crystal	space group	case	method	result	expt.
C38-type manganese aluminum germanide	-	-0.5% uniaxial deformation along [100]	DFT (LDA)	net magnetic moment μ 0.7 Bohr magnetons per atom	unstrained MnAlGe (Cu2Sb type, P4/nmm): saturation moment per atom 0.567 μB
CaB2Se4	I4/m	-	hybrid DFT (HSE06)	effective mass of electrons 0.88 m₀	-
ordered NaSe0.5S0.5	P63mc	+1.6% biaxial strain parallel to (10-10)	hybrid DFT (HSE06)	computed energy gap 1.8 eV	-
Sn4PbGe3Se2Te6	Pm	-	HSE12s	computed E_g^dir 0.385 eV	-
stannite-type copper zinc germanium selenide	-	+2% uniaxial deformation along [110]	HISS+SOC	atomic volume 22 Å³ per atom	unstrained Cu2ZnGeSe4 (I-42m): volume 21.73 Å³/atom (diffraction)
Mg4NiPtS8	C2/m	+0.8% uniaxial strain along [100]	DFT (r2SCAN)	distance from S to its farthest first-shell neighbor 2.601 Å; average transverse strain -0.266 %	-
Sc4SnAsTe2	P2/m	-	DFT (r2SCAN)	ΔE_f -1.3 eV atom⁻¹	-
Cu2HgSnSSe3	Cm	-1.5% uniaxial strain along [001]	DFT (r2SCAN)	distance from Sn to its farthest first-shell neighbor 2.580 Å; average transverse strain 0.509 %	-